Calculated properties

[HSEsol] vacancy-ordered double perovskite Cs2SnCl6 (No. 225): calculated energy gap = 3.99 eV; vs observed: optical gap 4.53 eV (powder, diffuse reflectance)
[GW (G₀W₀@PBE)] HfO2 (P42/nmc): calculated lowest direct bandgap = 6.253 eV; vs observed: HfO2 (phase not stated): smallest direct gap 5.9 eV
[PBE+D2] ordered RbCl0.8I0.2 (No. 123), at 1 GPa: calculated lowest direct bandgap = 4.091 eV
[vdW-DF-cx] ZnGeN2 (No. 156) (remark: without LO-TO splitting): ω_max(Γ) = 752 1/cm; vs observed: ZnGeN2 (Pna21): highest zone-centre phonon 785.9 cm⁻¹ (single crystal, polarized micro-Raman)